Simulation summary

| Compound | Symmetry | Case | Functional | E$_{form}$ [eV/atom] | experiment |
|---|---|---|---|---|---|
| Bi$_3$InZr$_5$ | P6$_3$/mcm | - | r²SCAN | -0.48 | - |
| Pt$_2$Er Laves phase | - | - | r²SCAN | -1.21 | formation enthalpy -323.3 kJ/mol (powder, direct synthesis calorimetry) |
| ZnPt$_3$ | R$\bar{3}$m | - | r²SCAN | -0.28 | - |
| lanthanum monosilicide (LaSi) | Cmcm | - | GGA-PBEsol | -0.77 | LaSi (Pnma): formation enthalpy -130 kJ/mol (298 K) |
| Ca$_2$Sr$_2$Ba$_2$H$_7$Cl$_4$F | Pmm2 | - | r²SCAN | -1.71 | - |
| Ta$_7$B$_4$C$_6$ | C2/m | non-spin-polarized | r²SCAN | -0.58 | - |
| α-aluminium trifluoride | R$\bar{3}$c | - | r²SCAN | -3.87 | formation enthalpy -1510.4 kJ/mol (hexagonal, 298 K) |
| Ti$_7$Mg$_{17}$O$_{32}$ | C2 | - | r²SCAN | -3.03 | - |
| MnTaO3 | R-3 | - | r²SCAN | -2.41 | - |
| CdCaSe$_2$ | R$\bar{3}$m | - | r²SCAN+rVV10 | -1.47 | - |
| MoO3-II | P21/m | - | GGA-PBEsol | -1.94 | MoO3 (molybdite, Pnma): formation enthalpy -745.2 kJ/mol (298 K) |
| sodium metatantalate (NaTaO$_3$) | R$\bar{3}$ | - | r²SCAN | -2.88 | NaTaO3 (orthorhombic perovskite, Pnma): formation enthalpy -1378 kJ/mol (powder, 298 K, oxide melt solution calorimetry with thermochemical cycle) |
| aluminium arsenide (AlAs) | Pbca | - | r²SCAN+rVV10 | -0.53 | AlAs (F-43m): formation enthalpy -27.8 kcal/mol (298 K) |
| Ta$_2$Sc$_4$C$_5$ | Cm | - | r²SCAN | -0.76 | - |
| V3(PO4)2 | R-3m | - | HSE | -2.49 | - |
| AgBaPoF | P4/nmm | - | r²SCAN+rVV10 | -2.08 | - |
| Mg4CuZn4AlSi10P20 | I-4 | - | r²SCAN | -0.43 | - |
| AuFe$_5$Mn$_2$N$_7$ | R3m | - | r²SCAN | -0.11 | - |
| W$_3$Ta | C2/m | - | GGA-PBEsol | -0.09 | - |
| uranium oxide telluride (UOTe) | P4/nmm | - | r²SCAN | -2.41 | - |
| ScSe | P63/mmc | - | r²SCAN | -1.81 | - |
| CuMgAs | P4/nmm | - | r²SCAN | -0.43 | - |
| Re$_3$RuNi$_2$O$_{12}$ | Cmmm | - | r²SCAN | -1.51 | - |
| TiCd$_2$O$_4$ | Fd$\bar{3}$m | - | r²SCAN | -2.14 | - |
| LiTa5O13 | Pc | - | r²SCAN | -3.04 | - |
| Rh$_2$SiAs | Pmn2$_1$ | - | r²SCAN | -0.71 | - |
| magnesium aluminium oxide (MgAl$_2$O$_4$) | P2$_1$3 | - | r²SCAN | -3.22 | MgAl2O4 (spinel, Fd-3m): formation enthalpy -2288 kJ/mol (298 K) |
| Zr$_4$Ba$_4$O$_{11}$ | P4/mmm | - | r²SCAN | -3.44 | - |
| Ni$_5$TiTe$_2$ | I4/mmm | non-spin-polarized | r²SCAN | -0.22 | - |
| EuMn3InAl7Te16 | P1 | - | HSE | -0.67 | - |
| TaMoO5 | C2/c | - | r²SCAN+U | -2.53 | - |
| beryllium silicon nitride (BeSiN$_2$) | P4$_1$2$_1$2 | - | r²SCAN | -1.37 | - |